First-principles data

Calculations on AsGaInP in Pm, no. 6 (+3% equibiaxial strain in (100)) with HSE06@PBE (remark: doubtful: the gap is so narrow that the bands may be crossed or inverted) yield a calculated direct band gap of 0.131 eV.
Calculations on In2GaAlO6 in Cm (applied [100]–[010] shear of +6.75%) with GGA-PBE yield a calculated direct band gap of 1.580 eV.
Calculations on a free-standing 2D crystal of indium monoselenide with HSE06@PBE yield a calculated direct band gap of 2.475 eV.
Calculations on Al<sub>2</sub>LaLuO<sub>6</sub> in R32, no. 155 (in the unit cell of LaScAl<sub>2</sub>O<sub>6</sub>) with GGA-PBEsol yield a calculated direct band gap of 4.928 eV.
Measurements on PbBr2 (Pnma) find an optical gap of 3.97 eV (8 K, polarized reflectance). With r²SCAN+rVV10, we obtain for PbBr2 in P-3m1 a calculated direct band gap of 2.877 eV.
With GLLB-SC, we obtain for Al<sub>2</sub>Ga<sub>2</sub>InP<sub>6</sub>Y in Cm, no. 8 (-2.4% equibiaxial strain in (010)) a calculated direct band gap of 2.161 eV.
Calculations on O<sub>6</sub>PbSrTi<sub>2</sub> in P4/mmm, no. 123 (at 12 GPa) with HSE yield a calculated direct band gap of 3.345 eV.
Calculations on HfSSe in P2/m, no. 10 (under uniaxial strain of +1% in the [001] direction) with PBE+D3(BJ) yield a calculated direct band gap of 0.642 eV.
With r²SCAN, we obtain for Ge<sub>3</sub>N<sub>8</sub>Si<sub>3</sub> in Pm, no. 6 (-0.8% equibiaxial strain in (010)) a calculated direct band gap of 4.124 eV.
Calculations on CdKSb in P4/nmm, no. 129 (-3% biaxial strain in (001), no Poisson relaxation) with r²SCAN yield a calculated direct band gap of 0.257 eV.
With r²SCAN, we obtain for Hf<sub>2</sub>O<sub>9</sub>Sr<sub>3</sub>Zr in P4/mmm, no. 123 (+3% equibiaxial strain in (001)) a calculated direct band gap of 4.146 eV.
With HSE, we obtain for Al<sub>4</sub>GaP<sub>5</sub> in I-4m2, no. 119 a calculated direct band gap of 2.427 eV.
Calculations on BeS<sub>2</sub>Zn in R3m, no. 160 with GW (G0W0 from PBE) yield a calculated direct band gap of 4.652 eV.
Calculations on SSeZn<sub>2</sub> in P-4m2, no. 115 (-2.4% equibiaxial strain in (001)) with HSE06@PBE yield a calculated direct band gap of 2.739 eV.
Measurements on MgWO4 (P2/c) find a band gap of 4.06 eV (wolframite, direct, optical absorption). Calculations on wolframite-type magnesium tungstate in P2/c, no. 13 with HSE06@PBE yield a calculated direct band gap of 5.232 eV.
With HSE06@PBE, we obtain for a free-standing 2D crystal of SSb<sub>2</sub>SeTe a calculated direct band gap of 1.467 eV.
With GGA-PBEsol, we obtain for Al<sub>2</sub>Ga<sub>2</sub>O<sub>8</sub>Sn in C2/m, no. 12 (+2% equibiaxial strain in (100)) a calculated direct band gap of 2.646 eV.
With HSE, we obtain for Ga3Al2P4As in R3m a calculated direct band gap of 2.223 eV.
Experiment gives LiBiO3 (Pccn) an optical gap of 1.7 eV (diffuse reflectance). Calculations on lithium bismuthate in C2/c, no. 15 with PBE0@PBE yield a calculated direct band gap of 2.821 eV.
In the lab, Zn2SiO4 (willemite, R-3) shows a band gap of 5.4 eV. Calculations on zinc silicate in I4/mmm, no. 139 with r²SCAN yield a calculated direct band gap of 2.822 eV.
Calculations on Hg2ZnTe3 in C2 (-1% biaxial strain in the (100) plane) with GGA-PBE yield a calculated direct band gap of 0.778 eV.
Calculations on F<sub>10</sub>HfSn<sub>3</sub> in Pmmm, no. 47 (at 12 GPa) with r²SCAN yield a calculated direct band gap of 2.530 eV.
Calculations on Be<sub>3</sub>MgS<sub>2</sub>Te<sub>2</sub> in R3m, no. 160 with B3LYP yield a calculated direct band gap of 3.090 eV.
Calculations on GeO<sub>4</sub>Si in P-6m2, no. 187 (in the unit cell of HfSiO<sub>4</sub>) with r²SCAN yield a calculated direct band gap of 2.072 eV.